First-principles data

SrCa$_{3}$O$_{4}$ in Pm-3m, #221
functional: DFT-PBEsol
transverse speed of sound in a polycrystal: 4.337 km/s
elastic Debye temperature: 585.7 K

CdHgTe$_{2}$ in P-4m2, #115
functional: PET-OMAD-S (machine-learned potential)
transverse speed of sound in a polycrystal: 1.277 km/s
elastic Debye temperature: 131.7 K

LiScAl$_{6}$ in Fm-3m, #225
functional: PET-OMAD-S (machine-learned potential)
transverse speed of sound in a polycrystal: 4.450 km/s
elastic Debye temperature: 573.9 K

zinc telluride in F-43m, #216, uniaxial strain ∥ [111]: +2%
functional: DFT-PBEsol
transverse speed of sound in a polycrystal: 2.057 km/s
elastic Debye temperature: 224.3 K
measured: unstrained ZnTe (F-43m): Debye temperature = 220 K (from elastic constants, from measured elastic constants)

GaAlPSb in Pmm2, #25, uniaxial strain ∥ [010]: -2.4%
functional: DFT-PBEsol
transverse speed of sound in a polycrystal: 2.938 km/s
elastic Debye temperature: 337.8 K

CsRb$_{3}$Cl$_{4}$ in Pm-3m, #221
functional: DFT-PBEsol
transverse speed of sound in a polycrystal: 1.614 km/s
elastic Debye temperature: 161.2 K

GeSi3 in P3m1, -1% uniaxial strain along [0001]
functional: DFT-PBEsol
transverse speed of sound in a polycrystal: 4.306 km/s
elastic Debye temperature: 519.3 K

wurtzite zinc oxide in P6$_{3}$mc, #186, +1% biaxial strain parallel to (0001)
functional: DFT-PBEsol
transverse speed of sound in a polycrystal: 2.662 km/s
elastic Debye temperature: 391.3 K
measured: unstrained ZnO (wurtzite, P63mc): transverse speed of sound = 2.833 km/s (single crystal, 293 K, Hill average from single-crystal constants, ultrasonic pulse), Debye temperature = 416 K (calorimetric, low-temperature limit)

Sc$_{2}$AgRh in P4/mmm, #123
functional: PET-OMAD-S (machine-learned potential)
transverse speed of sound in a polycrystal: 2.420 km/s
elastic Debye temperature: 311.2 K

Cs2RbCl3 in P-3m1
functional: DFT-PBEsol
transverse speed of sound in a polycrystal: 1.646 km/s
elastic Debye temperature: 170.9 K

Al$_{2}$PAs in P-4m2, #115, +1.5% biaxial strain parallel to (001)
functional: DFT-PBEsol
transverse speed of sound in a polycrystal: 3.744 km/s
elastic Debye temperature: 442.8 K

SrCa in P4/mmm, #123
functional: DFT (LDA)
transverse speed of sound in a polycrystal: 1.728 km/s
elastic Debye temperature: 164.1 K